Simulation summary

DFT (LDA) predicts that Cu has a bulk elastic modulus of 189 GPa. As measured, it has a bulk modulus of 133 GPa (298 K).
SevenNet-l3i5 (machine-learned potential) gives ordered W0.875Mo0.125 in C2/m, #12 (uniaxially strained by -0.8% along [010]) a mean atomic volume of 16 Å³/atom.
DFT-PBE gives GeSi2O6 in C2, #5 (uniaxially strained by -0.75% along [001]) a mean atomic volume of 14 Å³/atom.
DFT-r2SCAN predicts that Ti6CN5 in P2/m (-1.5% uniaxial strain along [010]) has a mean atomic volume of 10 Å³/atom.
DFT-PBEsol gives LaCuOSe in P4/nmm, #129 (-1.5% biaxial strain in (110), no Poisson relaxation) (remark: without LO-TO splitting) a maximum zone-center phonon frequency (no LO-TO splitting) of 458 cm-1.
DFT-HSE06 gives MgBeZn2S4 in R3m, #160 a calculated band gap of 4.0 eV.
DFT-PBE predicts that MgNb2O6 in P-42_1m, #113 (+2.25% [110] uniaxial strain, lateral dimensions fixed) has a calculated min. direct gap of 2.552 eV. In experiments on unstrained MgNb2O6 (Pbcn), the optical gap is 4.2 eV (single crystal, 15 K, optical absorption edge).
Stillinger-Weber (force field) predicts that Cd3SSeTe in Imm2 has a modulus of rigidity (Hill average) of 27.72 GPa, a VRH Young's modulus of 70.27 GPa, a Hill-averaged Poisson ratio of 0.267, a longitudinal acoustic velocity (polycrystalline average) of 3.961 km s⁻¹, a vt (polycrystal) of 2.232 km s⁻¹ and a θD^el of 241.6 K.
SevenNet-l3i5 (machine-learned potential) gives Pt2CoNi in P2/m, #10 (remark: without LO-TO splitting) a maximum zone-center phonon frequency (no LO-TO splitting) of 269 cm-1.
DFT-r2SCAN gives Ti3VSi8 in Amm2, #38 (biaxially strained by -2.4% in the (001) plane) a first-shell Ti bond distance (max.) of 2.816 angstrom and a strain along the (001) plane normal of 1.698 %.
PET-OMat-S (machine-learned potential) predicts that Fe2PtNiB2 in Fmm2, #42 has a mean atomic volume of 10 Å³/atom.
DFT-PBE predicts that fluorite-type CoSi2 (external pressure of 15 GPa) has a density of states within about 0.2 eV of the Fermi energy of 0.325 states/eV per atom and a ⟨vF⟩ of 7.711 10⁵ m/s.